TiMo2CN2 (P3m1) by r2SCAN meta-GGA => spin polarization near the Fermi level -52.36 %, highest spin moment of any atom 0.276 μ_B
Fe₂O₅Sr₃ (Immm, no. 71), at 6 GPa by DFT (PBEsol) => DOS within ~0.2 eV of EF 0.448 states/eV per atom, spin polarization near the Fermi level -68.92 %, highest spin moment of any atom 2.133 μ_B [experiment: Fe2O5Sr3 (Immm): ordered moment = 2.76 μB (for Fe, at 1.4 K, by neutron diffraction, on a powder)]
LuScTe2BrCl (Pmm2), +3% biaxial strain in the (001) plane by PET-OMAD-S+D3(BJ) (machine-learned potential) => energy relative to the unstrained structure 14.51 meV atom⁻¹, average in-plane normal stress (+ tensile, − compressive) 2.554 GPa
AuNi₅ (P4/mmm, no. 123) by PET-OMat-S (machine-learned potential) (remark: without LO-TO splitting) => highest Γ-point phonon frequency 268 cm⁻¹
Ca₂Sb (P4/nmm, no. 129) by DFT (PBEsol) => bulk resistivity × MFP, c direction 31.38 10⁻¹⁶ Ω m²
Ag₂Br₂HgI₂ (P1, no. 1) by WC (remark: doubtful: it includes the strain energy of another functional's geometry) => E_f -0.4 eV atom⁻¹
NbRu2Mo3 (Amm2) by DFT (PBEsol) => calculated VBM–CBM gap 0.0 eV
MgHg3ZnTe5 (R3m), +2.4% uniaxial strain along [11-20], other dimensions held by HISS => calculated VBM–CBM gap 0.8 eV
CaCd₂Hg₂S₅ (Imm2, no. 44) by LAK (remark: doubtful: it includes the strain energy of another functional's geometry) => E_f -0.8 eV atom⁻¹
Hg₃SSe₂ (Cmc2₁, no. 36) by r2SCAN+rVV10 => E_f -0.2 eV atom⁻¹
ordered Cs₀.₅KRb₀.₅AuP (Pm, no. 6), (001) biaxial strain, ε = -1% by r2SCAN+D3(BJ) => volume per atom 30 Å^3/atom
In2GaBSb4 (Pmm2) by DFT (PBEsol) => B0 53 GPa
AuBrRb₂ (P4/mmm, no. 123) by WC => lowest zone-center optical phonon frequency (negative if imaginary) 45.22 cm⁻¹
Au₃CoNi₂O₆ (C2/m, no. 12) by r2SCAN+rVV10 (remark: not the ground state) => calculated VBM–CBM gap 0.0 eV
BiK₂ScTe₄ (P2/m, no. 10) by PET-MAD-S 1.6 (machine-learned potential) => Hill shear modulus 18.08 GPa, Hill Young's modulus EH 44.99 GPa, νH 0.244, speed of sound (longitudinal, polycrystalline) 3.268 km s⁻¹, speed of sound (shear waves, polycrystal) 1.901 km s⁻¹, elastic Debye temperature θD 192.0 K
Cu₃S₃TaTe (R3m, no. 160) by r2SCAN meta-GGA => electron band mass 1.16 m0
ordered Mg₀.₇₅Zn₀.₂₅S₀.₂₅Te₀.₇₅ (R3m, no. 160) by r2SCAN meta-GGA => volume per atom 30 Å^3/atom
ordered Zr₀.₅Ti₀.₅Si (Pmn2₁, no. 31) by PET-MAD-S 1.6 (machine-learned potential) => lowest zone-center optical phonon frequency (negative if imaginary) 153.2 cm⁻¹
Zr3W2AlC2 (P3m1) by SevenNet-0 (machine-learned potential) => volume per atom 16 Å^3/atom
LaAl2In3Te6 (Cm) by optB86b-vdW (remark: doubtful: it includes the strain energy of another functional's geometry) => E_f -0.5 eV atom⁻¹
Al₃AsP₂ (Imm2, no. 44), (100) biaxial strain, ε = +0.5% by optB88-vdW => volume per atom 22 Å^3/atom
AlAsIn₂P₂ (P3m1, no. 156), +1% equibiaxial strain in (0001), other strain components zero by RS-DDH => calculated VBM–CBM gap 1.5 eV
B2 AlCo (Pm3̄m, no. 221) by MS-B86bl => DOS within ~0.2 eV of EF 0.415 states/eV per atom, average band velocity magnitude at EF 2.907 10⁵ m/s
LaSSeY (R3m, no. 160) by DFT-LDA => volume per atom 23 Å^3/atom